Simulation summary

- MgHf$_{2}$O$_{5}$ [Cmcm, no. 63]: PBE0@PBE calculated bandgap energy 7.3 eV
- NaLuO$_{2}$ [I4$_{1}$/amd, no. 141]: B1WC calculated bandgap energy 5.3 eV
- CaAl$_{4}$ [Fmmm, no. 69]: GGA-PBEsol calculated bandgap energy 0.0 eV
- BaTiV$_{2}$O$_{8}$ [C2/m, no. 12]: HISS+SOC calculated bandgap energy 4.6 eV
- NbV$_{5}$W$_{4}$ [P4/mmm, no. 123], (110) facet, 8.6 Å film: r2SCAN meta-GGA calculated bandgap energy 0.0 eV
- ScPdAuZn [F$\bar{4}$3m, no. 216], (110) facet, 9.0 Å film: DFT-LDA calculated bandgap energy 0.0 eV
- PbZnSeTe [P3m1, no. 156], freestanding sheet, 3 layers: r²SCAN+D3(BJ) calculated bandgap energy 0.8 eV
- Ba$_{4}$SrAu [P2$_{1}$/m, no. 11]: HSE06 hybrid DFT calculated bandgap energy 0.0 eV
- YBiO$_{2}$Se [Cmcm, no. 63]: HSE06 hybrid DFT calculated bandgap energy 2.3 eV
- AuGaSe$_{2}$ [I$\bar{4}$2m, no. 121], (101) facet, 5.1 Å film: HSE06 hybrid DFT calculated bandgap energy 2.7 eV
- TiIrGe [P-6m2], (11-20) surface, 6.4 Å film: HSE06 hybrid DFT calculated bandgap energy 0.0 eV [experimental value: bulk TiIrGe (Pnma): band gap 0 eV (a metal, no gap)]
- Sc$_{3}$As$_{2}$S, (10$\bar{1}$0) slab, about 10 Å thick ({211} on the underlying cubic axes), with In for the outermost Sc: HSE06 hybrid DFT calculated bandgap energy 0.0 eV
- YZn$_{2}$Ga$_{2}$ [I4/mmm, no. 139], (100) facet, 8.1 Å film: HSE06 hybrid DFT calculated bandgap energy 0.0 eV
- MgCdSSe [Pmn2$_{1}$, no. 31]: HSE06 hybrid DFT calculated bandgap energy 2.4 eV
- Rh$_{3}$Cu$_{7}$ [C2/m, no. 12], (110) facet, 10.5 Å film: BEEF-vdW calculated bandgap energy 0.0 eV
- calcium zirconate (CaZrO$_{3}$) [Cmcm, no. 63], (010) facet, 10.3 Å film: TASK (remark: doubtful) calculated bandgap energy 2.7 eV